DFT results

high quartz (silica) was studied in PBE+D3(BJ), where its calculated lowest direct bandgap equals 5.838 eV. In experiments on SiO2 (P42/mnm), the optical gap is 8.75 eV (single crystal, 290 K, optical absorption threshold). AlSb (space group F-43m) was studied in HSE06, where its calculated lowest direct bandgap equals 2.285 eV. In experiments on it, the smallest direct gap is 2.3 eV (300 K). rhombohedral YInAl2O6 (space group R32) (in the LaYAl2O6 lattice) was studied in HSE06@PBE, where its calculated lowest direct bandgap equals 3.518 eV. Within GW (G0W0@PBE), cubic potassium niobate (space group Pm-3m) (-1.6% strain applied along the [111] axis) is found to have a calculated lowest direct bandgap of 3.047 eV. beta-Si3N4 (space group P63/m) (+4.5% shear strain between [11-20] and [1-100]) was studied in PBE, where its calculated lowest direct bandgap equals 4.514 eV. When unstrained Si3N4 (c (cubic), Fd-3m) is measured, the band gap is 4.8 eV. Within HSE06@PBE, tetragonal ordered Ge0.5Si0.5O2 (space group I-4) (+0.75% equibiaxial strain in (110)) is found to have a calculated lowest direct bandgap of 6.382 eV. Within HSE06@PBE, an atomically thin sheet of ordered Sn0.5Ge0.5Te is found to have a calculated lowest direct bandgap of 1.132 eV. rhombohedral Cs4BiTaCl12 (space group R-3m) was studied in r²SCAN, where its calculated lowest direct bandgap equals 1.358 eV. Within PBE, rhombohedral YAl3O6 (space group R3) is found to have a calculated lowest direct bandgap of 5.124 eV. Within HSE06@PBE, YGaAl2N4 (space group Cm) is found to have a calculated lowest direct bandgap of 3.925 eV. tetragonal ordered Hf0.5Zr0.5Se2 (space group P-4m2) was studied in RPBE, where its calculated lowest direct bandgap equals 0.455 eV. Within LDA, monoclinic Pb3SnTi2O9 (space group Cm) (+1% strain along [010], no Poisson relaxation) is found to have a calculated lowest direct bandgap of 2.538 eV. Within PBE, orthorhombic BaPbZr2O6 (space group Pmm2) (-1.5% equibiaxial strain in (010)) is found to have a calculated lowest direct bandgap of 3.611 eV. Within HSE06@PBE, rhombohedral LaSb5O12 (space group R-3m) is found to have a calculated lowest direct bandgap of 4.737 eV. An atomically thin sheet of zirconium disulfide was studied in LAK, where its calculated lowest direct bandgap equals 2.232 eV. trigonal Al2NP (space group P3m1) was studied in HSEsol, where its calculated lowest direct bandgap equals 0.215 eV.